DFT results

formula  space group  system  theory  remark  result  experimental value
InB7N8  Amm2  -  rev-vdW-DF2  doubtful  hole effective mass (harmonic mean over directions) 1.104 m_e  -
monoclinic Ge1 O8 Ti1 Zr2  Cm  under 5 GPa pressure  DFT (r2SCAN)  -  electron band mass 1.79 m_e  -
orthorhombic C1 Ca1 Fe1 O4  Cccm  -  PBE+U  -  atomic volume 15 A^3/atom  -
trigonal Ga2 In1 O6 Sc1  P-3m1  [0001], [1-100] shear strain component = +3%  DFT (PBE)  -  average nearest-neighbor distance 2.002 Å; shortest center-to-vertex distance in the O coordination polyhedron 1.933 Å; maximum distance from O to its first-shell neighbors 2.236 Å  -
MgSnSb2  R3m  -  DFT (PBE)  -  Fermi-surface average of vF 3.425 10⁵ m/s  -
cubic Al1 Co2 Cr1  Fm-3m  +1.5% biaxial strain parallel to (111)  DFT (PBEsol)  -  a 5.678 Å; mass per unit volume 7.144 g/cm^3; average nearest-neighbor distance 2.419 Å; shortest center-to-vertex distance in the Co coordination polyhedron 2.417 Å; maximum distance from Co to its first-shell neighbors 2.473 Å; εzz (z normal to the (111) plane) -0.779 %  unstrained Al1 Co2 Cr1 (L2_1, Fm-3m): a = 5.727 Å (polycrystal, annealed 1100 K, 24 h)
scheelite-type PbWO4  I41/a  -  DFT (PBEsol)  -  enthalpy of formation -1.9 eV/atom  formation enthalpy -1121.3 kJ/mol (tetragonal, 298 K)
rhombohedral Al2 P1 Sb1  R3m  -  DFT (PBE)  -  atomic volume 25 A^3/atom  -
orthorhombic Si3 Sn1  Pmma  same cell size and shape as GeSi3  DFT (PBEsol)  -  calculated E_gap 0.0 eV  -
tetragonal La1 Rh1 Si3  I4mm  [100], [001] shear strain component = +1.2%  DFT (PBEsol)  -  lowest q = 0 optical phonon frequency ν_opt (minus sign if imaginary) 129.5 cm-1  -
SiGe  P63mc  -4.5% biaxial strain in the (11-20) plane  GFN1-xTB (tight binding)  -  calculated E_gap 0.0 eV  Si0.5Ge0.5 (alloy, amorphous): optical gap 1.45 eV (film, hydrogenated a-Si,Ge:H, about 50 at.% Ge, glow discharge, Tauc plot)
orthorhombic C1 Ge1 Sn2  I212121  -  DFT (PBEsol)  -  enthalpy of formation 0.5 eV/atom  -
monoclinic Co1 Ga1 Na2 O4  C2/m  uniaxially strained by +0.8% along [010]  HSE03  -  calculated E_gap 4.0 eV  -
Cu4Mg4AsP3  P-43m  -  HSEsol  -  calculated E_gap 1.2 eV  -
Ga2NP  P-4m2  -1.2% uniaxial strain along [100]  DFT (PBE)  -  unit-cell edge length c 5.050 Å; mass per unit volume 4.817 g/cm^3; average nearest-neighbor distance 2.121 Å; shortest center-to-vertex distance in the P coordination polyhedron 2.304 Å; maximum distance from P to its first-shell neighbors 2.309 Å; mean ε_trans 0.296 %  -
rhombohedral BiFeO3  R3c  -  DFT (PBE)  not the ground state  atomic volume 12 A^3/atom  volume 12.40 Å³/atom (10 K, diffraction)